Simulation summary

PBE+D3(BJ) predicts that Ga3InTe4 (P3m1, #156) has a cell volume per atom of 31.0 Å³ per atom.
PBEsol predicts that wurtzite CdSe (P63mc) has a cell volume per atom of 28.4 Å³ per atom. When CdSe (P63mc) is measured, the volume is 28.05 Å³/atom (diffraction).
PBE+D3(BJ) predicts that WNbS2Se2 (P3m1, #156) has a cell volume per atom of 19.2 Å³ per atom.
PBE predicts that Li2NaH3 (P-3m1, #164) has a cell volume per atom of 10.0 Å³ per atom.
PBE+D3(BJ) gives TaPt3S6Se2 (P2/m) (+1% biaxial strain in the (100) plane) a cell volume per atom of 19.1 Å³ per atom.
PBEsol predicts that Ge6SSe3Te2 (C2/m) has a cell volume per atom of 22.4 Å³ per atom.
MACE-MPA-0 (machine-learned potential) predicts that β-HgS has a cell volume per atom of 27.1 Å³ per atom. Experiment gives it a volume of 25.05 Å³/atom (diffraction).
PET-MAD-S 1.6 (machine-learned potential) predicts that NbTa5N6 (Cm, #8) (+3% uniaxial strain along [100]) has a cell volume per atom of 11.6 Å³ per atom.
PBEsol predicts that AlGa2Sc2N5 (I-4m2, #119) has a cell volume per atom of 12.3 Å³ per atom.
bond-order (force field) predicts that Cd4SeTe3 (P3m1, #156) (-1% biaxial strain in the (0001) plane) has a cell volume per atom of 31.9 Å³ per atom.
PET-OMat-S (machine-learned potential) gives NiPdSi (P-62m, #189) a cell volume per atom of 12.7 Å³ per atom.
MACE-MPA-0 (machine-learned potential) predicts that SnCdAg2 (P3m1, #156) has a cell volume per atom of 21.5 Å³ per atom.
r2SCAN predicts that Ga3Al3N4As2 (Pmm2) (-1% uniaxial strain along [010]) has a cell volume per atom of 14.1 Å³ per atom.
PBEsol predicts that BiIn2Au3 (C2/m, #12) has a cell volume per atom of 21.7 Å³ per atom.
PBE+D3(BJ) gives SrIBr (P4/nmm, #129) (at 1.5 GPa) a cell volume per atom of 35.5 Å³ per atom.
PET-OMat-S (machine-learned potential) gives Mo5W3N8 (P-3m1, #164) a cell volume per atom of 10.2 Å³ per atom.
PET-OMAD-S (machine-learned potential) gives Ca4CCl4 (I4/mmm, #139) a cell volume per atom of 21.1 Å³ per atom.
r2SCAN predicts that Sr2ZrTiO6 (P4/mmm) has a cell volume per atom of 13.2 Å³ per atom.
PBEsol gives In2PAs (P3m1, #156) a cell volume per atom of 26.7 Å³ per atom.
PBE gives Al2Ga3InN6 (Cm, #8) a cell volume per atom of 12.0 Å³ per atom.
PBE predicts that Zr3HfSe8 (R-3m, #166) has a cell volume per atom of 23.8 Å³ per atom.
LDA predicts that WTiO5 (Amm2, #38) has a cell volume per atom of 12.7 Å³ per atom.
PET-OMat-S (machine-learned potential) gives WFeSr2O6 (Fm-3m, #225) a cell volume per atom of 12.9 Å³ per atom. In experiments on WFeSr2O6 (P21/c), the volume is 12.57 Å³/atom (diffraction).
r²SCAN+rVV10 gives NbBiPb2O6 (Pmm2, #25) (at 2 GPa) a cell volume per atom of 16.0 Å³ per atom.